monoclinic TaWS4 (P21/m), at 6 GPa | r2SCAN+rVV10 | DOS near EF (about ±0.4 eV): 0.300 states/eV per atom
orthorhombic GaTlSeTe (Fmmm) | DFT-PBEsol | computed smallest valence-to-conduction band gap at the same k-point: 0.183 eV
trigonal AlSrGeH (P3m1) | DFT-PBEsol | ΔEf: -0.5 eV atom⁻¹
HfNb5N6 (R32) | PW91 (remark: doubtful: it includes the strain energy of another functional's geometry) | ΔEf: -1.5 eV atom⁻¹
monoclinic Lu3Sb3V2O14 (C2) | DFT-r2SCAN | computed E_CBM − E_VBM over the mesh k-points only (may exceed the true Eg, taken as 0 if below 0.1 eV): 0.00 eV
cubic AlMn (Pm-3m), in the unit cell of MnPt | DFT-PBEsol | maximum site-projected spin moment: 2.618 μB [experiment: unstrained AlMn (τ, P4/mmm): ordered moment 1.94 μB (for Mn)]
ScNi5 (P6/mmm), -2.4% uniaxial strain along [0001] | DFT-PBE | DOS near EF (about ±0.2 eV): 0.993 states/eV per atom | spin polarisation of the electronic states near the Fermi level: -25.17 % | maximum site-projected spin moment: 0.394 μB | strain energy per atom: 7.093 meV/atom | σ_uniaxial (tensile > 0): -7.018 GPa
cubic CuY (Pm-3m) | DFT-PBEsol | cell volume per atom: 20 Å3/atom
rock-salt AlSb | PBE+D3(BJ) | DOS near EF (about ±0.2 eV): 0.557 states/eV per atom | average Fermi velocity: 8.888 10⁵ m/s | ΔE relative to the ZB phase: 134.3 meV/atom
cubic HfO2 | SevenNet-0+D3(BJ) (machine-learned potential) | cell volume per atom: 11 Å3/atom [experiment: volume 11.15 Å³/atom (diffraction)]
tetragonal ZnCd2S3 (I-4m2) | PET-MAD-S 1.6 (machine-learned potential) | elastic constant C44: 28.63 GPa | Poisson's ratio νH in the Hill approximation: 0.356 | isotropic aggregate VP: 4.464 km/s | speed of sound (shear waves, polycrystal): 2.109 km/s | θD^el: 247.4 K
hexagonal W2SSe3 (P-6m2) | GFN1-xTB (tight binding) | cell volume per atom: 18 Å3/atom
orthorhombic Sn5Ge2Si5 (Pmm2) | DFT-PBEsol | cell volume per atom: 26 Å3/atom
MgZnO2 (R-3m) | DFT-r2SCAN (remark: without LO-TO splitting) | ω_max(Γ): 635 1/cm
orthorhombic CuBaF4 (Cmc21), under uniaxial strain of +1% in the [100] direction | DFT-PBEsol (remark: doubtful) | σ_uniaxial (tensile > 0): 0.481 GPa
Bi3Te2Se (P3m1) | PET-MAD-S 1.6+D3(BJ) (machine-learned potential) | elastic constant C44: 20.82 GPa
GaAl3N4 (P3m1), +0.8% uniaxial strain along [0001] | WC | cell volume per atom: 11 Å3/atom
vacancy-ordered double perovskite TiCs2Cl6, at 6 GPa | PW91 | conduction-band effective mass: 1.99 m0
HfTi3Si4 (Pm), +3% biaxial strain in the (001) plane | DFT-r2SCAN | maximum distance from Ti to its first-shell neighbors: 2.813 angstrom | lattice strain perpendicular to the (001) planes: -2.362 %
monoclinic HfZrH4 (C2/m) | MACE-MPA-0 (machine-learned potential) (remark: doubtful: it relaxed to a cell whose proportions differ from the given one's by over 8%) | bulk modulus B: 167 GPa
hcp Ni (P63/mmc), under biaxial strain of -2.4% in the (11-20) plane | DFT-PBEsol | softest optical mode frequency at q = 0 (negative if unstable): 150.1 1/cm
CdI2-type CoBr2 | LDA (VWN) | maximum site-projected spin moment: 2.423 μB [experiment: ordered moment 2.8 μB (hexagonal, for Co, neutron diffraction)]
Fe2Si3 (P-4c2), -0.75% uniaxial strain along [100] | DFT-PBEsol | strain energy per atom: 0.357 meV/atom | σ_uniaxial (tensile > 0): -1.339 GPa
hexagonal BP (P63/mmc) | r2SCAN+rVV10 | cell volume per atom: 16 Å3/atom [experiment: BP (F-43m): volume 11.68 Å³/atom (diffraction)]
tetragonal AlGaNiRu (P4mm), under biaxial strain of -2% in the (001) plane | DFT-PBEsol | cell volume per atom: 12 Å3/atom
TaZrSe4 (P2/m) | AM05 | DOS near EF (about ±0.2 eV): 0.372 states/eV per atom
O3-type RuNaO2, under uniaxial strain of -3% in the [0001] direction | DFT-PBE (remark: without LO-TO splitting) | ω_max(Γ): 443 1/cm
orthorhombic MoWN2 (Pmm2), under biaxial strain of +2% in the (001) plane | DFT-PBEsol | cell volume per atom: 10 Å3/atom
SnZrS2Te2, sheet | rev-vdW-DF2 (remark: doubtful) | vacuum work function: 4.5 eV
monoclinic CdSnS2 (Cm), in the unit cell of SnZnS2 | HSE06@PBE | computed smallest valence-to-conduction band gap at the same k-point: 1.627 eV
rhombohedral In2AlScO6 (R3), under uniaxial strain of -1.5% in the [0001] direction | DFT-PBEsol | cell volume per atom: 11 Å3/atom
orthorhombic NiCo3Si8 (Pmmm), under biaxial strain of +3% in the (001) plane | GFN1-xTB (tight binding) | strain energy per atom: 13.96 meV/atom | average of the two in-plane principal stresses (tension taken as positive): 4.415 GPa